DFT results

r2SCAN+D3(BJ) run on δ-GaSe (space group P63mc, no. 186), +1.2% axial strain in the [1-100] direction finished: volume = 24.6 Å³ per atom [experimental value: unstrained GaSe (P63mc): volume 24.41 Å³/atom (diffraction)]
evGW0@PBEsol run on Ge2SnSiO8 (space group Pmmm, no. 47) finished: theoretical min. direct gap = 4.099 eV
DFT (PBEsol) run on Fe5Ga2Si (space group I4/mmm, no. 139), +1.5% isotropic strain within the (001) plane finished: a-axis lattice constant = 3.993 Å, c-axis lattice parameter = 11.12 Å, D_calc = 8.367 g cm⁻³, mean nearest-neighbor separation = 2.407 Å, minimum first-shell distance around Si = 2.389 Å, longest Si bond length in the first coordination shell = 2.389 Å
vdW-DF run on Ti2STe3 (space group Pm, no. 6) (remark: doubtful: it includes the strain energy of another functional's geometry) finished: formation energy = -0.88 eV atom⁻¹
rVV10 run on He (space group Fm-3m, no. 225), under 4.5 GPa finished: electron band mass = 0.85 m_e
AM05 run on KAgO2 (space group Pmmm) finished: volume = 16.3 Å³ per atom
rev-vdW-DF2 run on HfTi2PtSe8 (space group P2/m, no. 10), applied [100]–[010] shear of +2.4% finished: D(E) averaged from about 0.4 eV below to about 0.4 eV above EF = 0.364 states/eV per atom, strain energy Es = 1.467 meV atom⁻¹, τ = 0.858 GPa
PET-MAD-S 1.6+D3(BJ) (machine-learned potential) run on Cd5Hg2STe6 (space group Cm, no. 8), +2.4% isotropic strain within the (001) plane finished: strain energy Es = 5.378 meV atom⁻¹, average in-plane stress (σxx + σyy)/2 (tensile > 0) = 1.080 GPa
rVV10 run on Sr3Bi2S4Te2 (space group R-3m, no. 166) finished: lowest optical-branch frequency at the BZ center (negative for an imaginary mode) = 22.42 cm^-1
optB86b-vdW run on ScHfCoNi (space group F-43m, no. 216), applied [001]–[110] shear of +2.25% finished: D(E) averaged from about 0.2 eV below to about 0.2 eV above EF = 0.858 states/eV per atom, average Fermi velocity = 4.094 10⁵ m/s
HSE03+SOC run on Mo2NiPt (space group Pmm2, no. 25), under 2 GPa finished: volume = 13.9 Å³ per atom
r2SCAN meta-GGA run on Mg2Zr2Sc (space group I4/mmm) finished: volume = 22.8 Å³ per atom